V5MoN6 in P-6m2 / PBEsol / volume per atom: 9 Å3/atom
SbVSe4 in P-6m2, -0.5% uniaxial strain along [11-20] / PBE+D3(BJ) / volume per atom: 22 Å3/atom
spinel magnesium indium oxide / PBE / Hill-averaged shear modulus G_H: 58.48 GPa / modulus of elasticity (Hill average): 152.7 GPa / elastic modulus C11: 189.5 GPa / elastic modulus C12: 101.4 GPa / elastic modulus C44: 70.73 GPa
silicon disulfide (SiS2) in P6222 / r2SCAN / CBM effective mass: 0.34 m_0
Pb2CuMgO4 in P4/mmm / PBE / density: 7.017 g cm⁻³ / mean NN distance: 2.068 Å / unit cell dimension a: 3.861 Å / lattice parameter c: 8.989 Å / ⟨d_NN⟩ (Mg site, 2-fold coordination): 1.842 Å
magnesium phosphide (Mg3P2) in P-3m1 / r2SCAN / calculated direct gap E_g,dir: 2.548 eV [measured: Mg3P2 (Ia-3): band gap = 1.6 eV (approximate value)]
ordered In0.5Ga0.5Se in P63mc, -1.5% biaxial strain in the (0001) plane / r²SCAN+rVV10 / volume per atom: 26 Å3/atom
lead tungstate (PbWO4) in I41/amd / PBE / hole effective mass (harmonic mean over directions): 0.815 m_0 / Hill-averaged shear modulus G_H: 16.83 GPa / modulus of elasticity (Hill average): 46.20 GPa / elastic modulus C11: 98.20 GPa / elastic modulus C12: 25.18 GPa
lutetium niobate (LuNbO4) in P-4m2 / MACE-MPA-0+D3(BJ) (machine-learned potential) (remark: without LO-TO splitting) / ω_max(Γ): 647 cm^-1
WZrSiGe in Pmm2 / PET-MAD-S 1.6 (machine-learned potential) (remark: doubtful: it relaxed to a cell whose proportions differ from the given one's by over 8%) / compression modulus: 154 GPa
GaB2N2P in P3m1 / PET-OMAD-S (machine-learned potential) / ΔE_f: -0.5 eV per atom
SnSSe, sheet / PBEsol / mean NN distance: 2.664 Å / thickness between the outermost atoms: 3.314 Å / unit cell dimension a: 3.648 Å / ⟨d_NN⟩ (Sn site, 6-fold coordination): 2.681 Å
HfZr2TaSe8 in C2/m / rev-vdW-DF2 (remark: doubtful) / density of states within about 0.4 eV of the Fermi energy: 0.280 states/eV per atom
AuGaS2 in P-3m1 / PBEsol / density of states within about 0.2 eV of the Fermi energy: 0.332 states/eV per atom / ⟨v_F⟩: 4.387 10⁵ m/s
RbMnSb in P4/nmm / r2SCAN / magnetic moment: 0.0 μ_B/atom
InGa3Al2P6 in Cm, +1.6% biaxial strain in the (100) plane / PBE / distance from aluminum to the furthest atom in its first coordination sphere: 2.437 Å / relative change in the (100) interplanar spacing: -0.734 %
ordered GaTe0.5S0.5 in P4/mmm, at 1 GPa / PBEsol / unit cell dimension a: 3.896 Å / lattice parameter c: 5.497 Å / density: 5.952 g cm⁻³ / mean NN distance: 2.749 Å
CoGa2O4 in Fd-3m / PBEsol (remark: not the ground state) / maximum local spin moment: 2.339 μ_B
CdZnS2 in P3m1 / PBEsol / CBM effective mass: 0.14 m_0
Ba4OBr6 in P63mc / PET-OMat-S (machine-learned potential) / volume per atom: 35 Å3/atom
CrW3C2N2 in Fmm2 / PBE / density of states within about 0.2 eV of the Fermi energy: 0.394 states/eV per atom
ZnSiPSb in Pmm2 / PBEsol (remark: doubtful) / density of states within about 0.2 eV of the Fermi energy: 0.157 states/eV per atom
Fe2AlB2 MAB phase / LDA (VWN) / density of states within about 0.2 eV of the Fermi energy: 0.583 states/eV per atom / spin polarization near the Fermi level: -10.15 % / maximum local spin moment: 1.173 μ_B [measured: ordered moment = 1.4 μB (orthorhombic AlFe2B2 type, for Fe, neutron powder diffraction)]
ScIn2GaN4 in C2/m / PBEsol / volume per atom: 11 Å3/atom
Ni3Al in Pmmn / LDA / density of states within about 0.2 eV of the Fermi energy: 1.193 states/eV per atom
2H-NbSe2 in P63/mmc, +1% biaxial strain in the (0001) plane / r2SCAN / density of states within about 0.2 eV of the Fermi energy: 0.909 states/eV per atom
molybdenum diarsenide (MoAs2) in C2/m, +1.8% shear strain between [001] and [010] / PET-MAD-S 1.6 (machine-learned potential) / energy difference ΔE with respect to the unstrained lattice: 1.491 meV/atom / shear stress component: 1.495 GPa
RbGa3 in I-4m2, +1.2% biaxial strain in the (100) plane / SevenNet-0+D3(BJ) (machine-learned potential) / energy difference ΔE with respect to the unstrained lattice: 1.012 meV/atom / avg. in-plane stress (+ = tension): 0.536 GPa
PdCoSi4 in R-3m / PBEsol / density of states within about 0.2 eV of the Fermi energy: 0.177 states/eV per atom
La2MoN2O2 in P-6m2 / PBEsol / calculated band gap: 0.0 eV
Mn2ZrTiO6 in R3 / rigid-ion Morse (force field) (remark: without LO-TO splitting) / ω_max(Γ): 784 cm^-1
W2Co2CS in Pmn21, +1% uniaxial strain along [010] / PW91 / density of states within about 0.4 eV of the Fermi energy: 0.617 states/eV per atom